Computed values

RPBE predicts that rutile germanium(IV) oxide (P4_2/mnm) has a theoretical direct band gap of 1.798 eV. Experimentally, it has a band gap of 4.68 eV (rutile, 10 K, optical absorption).

GW (G0W0 from PBE) gives zincblende gallium monophosphide (F-43m) (fixed AlP cell) a theoretical bandgap of 2.13 eV. When unstrained GaP (F-43m) is measured, the band gap is 2.26 eV (300 K).

r2SCAN+SOC gives PtRu (P-6m2) ((11-20) biaxial strain, ε = +1.5%) an electronic density of states near the Fermi level (within about 0.2 eV) of 1.354 states/eV per atom and an average Fermi velocity of 3.470 10⁵ m/s.

MACE-MPA-0 (machine-learned potential) gives Mn2AuIn (P4/mmm) (-2% biaxial strain in the (110) plane) a V/N of 16.7 Å^3/atom.

r2SCAN meta-GGA gives Mo4N6WZr (P3m1) an electronic density of states near the Fermi level (within about 0.4 eV) of 0.406 states/eV per atom.

rev-vdW-DF2 gives Pt2S3Se3Sn (P3m1) a V/N of 21.1 Å^3/atom.

BLYP gives a 2D form of Hf3SSe7Sn (remark: doubtful: it includes the strain energy of another functional's geometry) a formation energy of -1.09 eV/atom.

DFT (PBEsol) gives NbO4Sn (P2/c) an electronic density of states near the Fermi level (within about 0.4 eV) of 0.274 states/eV per atom.

LAK gives wurtzite MnO (P63mc) (spins alternating (11-20) planes) a net magnetic moment μ of 0.00 μB/atom.

HSE06@PBE gives CuPt-type AlInP2 a theoretical bandgap of 2.04 eV. Measurements on In0.5Al0.5P (zincblende random alloy, F-43m) find a smallest direct gap of 2.6 eV (film, low-temperature optical absorption).

DFT (PBEsol) predicts that Al3Ga4InSb8 (R3m) (+2.4% biaxial strain parallel to (10-10), zero out-of-plane strain) has a mean nearest-neighbour distance of 2.702 Å, a shortest bond length from Sb to its first coordination sphere of 2.692 Å and a first-shell Sb bond distance (max.) of 2.870 Å.

DFT (PBE) gives CuAu-ordered AlGaN2 an average ε∞ of 5.141. As measured, Al0.5Ga0.5N (alloy, P63mc) has an electronic permittivity of 4.4 (film, in the basal plane, infrared ellipsometry).

MACE-MPA-0 (machine-learned potential) predicts that HfMoN3Ti (I4mm) (remark: without LO-TO splitting) has a highest-frequency Γ mode without LO–TO splitting of 592 cm-1.

RPBE+D3 predicts that Br5LiNa4 (I4/mmm) (+1% axial strain along [001] at fixed cross-section) has a theoretical direct band gap of 4.331 eV.

DFT (PBE) gives Cl4PbSn (R-3m) a V/N of 28.8 Å^3/atom.

DFT (PBEsol) predicts that Ga2InO6Y (P-3m1) has a volumetric mass density of 6.112 g/cm3, a mean nearest-neighbour distance of 1.992 Å, a cell parameter a of 3.415 Å, a unit-cell edge length c of 11.81 Å and a mean distance between the yttrium site and the 6 closest atoms of 2.235 Å.

AM05 predicts that Al3CoCuRu (Amm2) (under uniaxial strain of +2.4% in the [100] direction) has an electronic density of states near the Fermi level (within about 0.2 eV) of 0.500 states/eV per atom, a spin polarization ratio near the Fermi energy of -15.30 % and a highest spin moment of any atom of 0.390 μB.

DFT (PBE) gives EuBi2O4Br (P4/mmm) (+1.2% biaxial strain in the (001) plane) a cell parameter a of 3.997 Å, a unit-cell edge length c of 9.331 Å, a volumetric mass density of 7.953 g/cm3, a mean nearest-neighbour distance of 2.456 Å, a shortest bond length from Bi to its first coordination sphere of 2.273 Å and a first-shell Bi bond distance (max.) of 2.273 Å. In experiments on unstrained EuBi2O4Br (P4/mmm), a = 3.901, c = 9.179 Å (powder X-ray diffraction).

r2SCAN+rVV10 gives a 2D form of gallium monotelluride (+2% equibiaxial in-plane strain) an electron affinity χ of 3.83 eV.

DFT (PBE) gives 3R-CuO2Rh ((0001) biaxial strain, ε = +2.4%) a V/N of 12.4 Å^3/atom. Experiment gives unstrained CuO2Rh (R-3m) a volume of 11.71 Å³/atom (diffraction).

DFT (PBE) gives Mg2ZrTiS6 (R3) (-3% uniaxial strain along [11-20], other dimensions held) a theoretical bandgap of 0.94 eV.

SevenNet-l3i5 (machine-learned potential) predicts that CdHgS4Zn2 (P3m1) (P3m1 configuration, 30% heteroatomic pairs) has a formation energy of -0.57 eV/atom.

DFT (PBEsol) gives calcium disilicide (P6/mmm) (fixed BaSi2 cell) a second-order elastic constant C44 of 9.53 GPa.

DFT (PBEsol) predicts that CaO6SrTi2 (Cmcm) (remark: doubtful) has a hole eff. mass (directional harmonic avg.) of 1.568 mₑ.